Computed values

According to rMS-RPBEl, a neutral tellurium vacancy (site 1 of 2) in lead tin telluride (PbSn2Te3) in Immm, no. 71 (supercell size: 30 atoms, reference: pure elements) (remark: doubtful: it includes the strain energy of another functional's geometry) has a defect formation enthalpy ΔHf of 1.85 eV. At the HSE06+D3 level, a sheet of HfSn2S6 in P-31m (1 layer) shows an IP of 7.54 eV. According to PBEsol, TlHgInBr5Cl in P1, no. 1 has an average volume per atom of 33.3 A^3/atom. According to r2SCAN, cadmium-site molybdenum in cadmium arsenide (CdAs2) in I4_122, no. 98 (site fraction 1/16) has an a-axis lattice constant of 8.049 angstrom, a unit cell dimension c of 4.699 angstrom, a mean dopant–neighbour distance over the 4 closest atoms of 2.653 angstrom and a ΔV_atom/V_atom of -0.276 %. At the PBEsol level, Y substituting for Ba (site 1 of 2) in BaTiO3 in C2221 (1 in 6) shows a ΔE_sub of 0.05 eV. At the PET-OMat-S (machine-learned potential) level, intermetallic Mg4PdZn2 in R-3m, no. 166 shows a bulk elastic modulus of 51 GPa. According to r2SCAN+SOC, intermetallic NbW4Mo in C2/m, no. 12 has an average DOS within approximately ±0.2 eV of the Fermi level of 0.370 states/eV per atom. As measured, PbSnO3 (phase not stated) has a density of 8.1 g/cm³. According to r2SCAN, PbSnO3 in R-3 has an a-axis lattice constant of 5.431 angstrom, a unit cell dimension c of 20.45 angstrom, a D_calc of 7.131 g cm⁻³, a mean NN distance of 2.107 angstrom and a shortest nearest-neighbor distance of 2.068 angstrom. At the TM level, the (110) facet of intermetallic PdCu2Al in F-43m, no. 216 (thickness t = 8.3 Å) shows a WF of 4.83 eV. At the LDA level, the (0001) facet of intermetallic Ca2RuZn6 in P-3m1, no. 164 (thickness t = 5.8 Å) (remark: doubtful: it includes the strain energy of another functional's geometry) shows a surface formation energy of 1.30 J/m². According to HSE06, the (010) facet of Sc4N2Se3 in C2/m, no. 12 (thickness t = 3.7 Å) has a mean NN distance of 2.176 angstrom, a film thickness (nucleus to nucleus) of 3.443 angstrom and a shortest nearest-neighbor distance of 1.965 angstrom. At the r2SCAN level, the (010) facet of Pt5PdGe2Si in Amm2, no. 38 (thickness t = 5.7 Å) shows a mean NN distance of 2.446 angstrom, a film thickness (nucleus to nucleus) of 4.100 angstrom and a shortest nearest-neighbor distance of 2.442 angstrom. At the r2SCAN level, LiTaIrAl in F-43m shows an average volume per atom of 14.4 A^3/atom. At the PBEsol level, RuNi3InSi7 in Cmc21 (far pair) shows an average DOS within approximately ±0.4 eV of the Fermi level of 0.290 states/eV per atom and a pair binding energy (negative = bound) of -0.222 eV. At the optB86b-vdW+SOC level, a (001)-cut slab of intermetallic NbRh (~11 Å thick) shows an average DOS within approximately ±0.2 eV of the Fermi level of 0.826 states/eV per atom. At the PET-OMat-S (machine-learned potential) level, the (110) facet of intermetallic NbMnIrAl in F-43m, no. 216 (thickness t = 6.4 Å) shows a surface formation energy of 2.12 J/m². At the r2SCAN+rVV10 level, niobium-site cadmium in lithium niobium oxide (LiNbO2) in P6_3/mmc, no. 194 (site fraction 1/8) shows a ΔE_sub of 6.19 eV. According to r2SCAN, gold-site mercury in potassium gold phosphide (K2AuP) in Cmcm, no. 63 (site fraction 1/8) has an a-axis lattice constant of 9.775 angstrom, a b-axis length of 7.507 angstrom, a unit cell dimension c of 6.118 angstrom, a mean dopant–neighbour distance over the 2 closest atoms of 2.452 angstrom and a ΔV_atom/V_atom of 0.035 %. At the WC level, the (11-20) surface of LiBa2CuP2 in P-6m2 (6.4 Å film) shows a calculated E_gap of 0.55 eV. According to OFR2, arsenic-site antimony (site 2 of 3) in indium gallium arsenide (InGa6As7) in R3, no. 146 (site fraction 1/14) (remark: doubtful: it includes the strain energy of another functional's geometry) has a ΔE_sub of 0.62 eV. According to WC, Ag2HPO4 in P3112 (remark: doubtful: it includes the strain energy of another functional's geometry) has an E_f of -1.21 eV per atom. Experimentally, bulk CuC4NH3I (P-1) has a band gap of 2.28 eV (powder, diffuse reflectance). According to r2SCAN+D3(BJ), a nanosheet of CuC4NH3I in P-1, no. 2 (2L) has a calculated E_gap of 0.84 eV. According to PET-OMat-S (machine-learned potential), La3Mn4Sn4 in Immm (remark: not the ground state) has a bulk elastic modulus of 57 GPa. At the DD-r2SCANH level, Rh substituting for Zn in chalcopyrite ZnSiP2 in I-42d (1 in 8) shows a calculated energy gap between occupied and unoccupied states of 0.000 eV.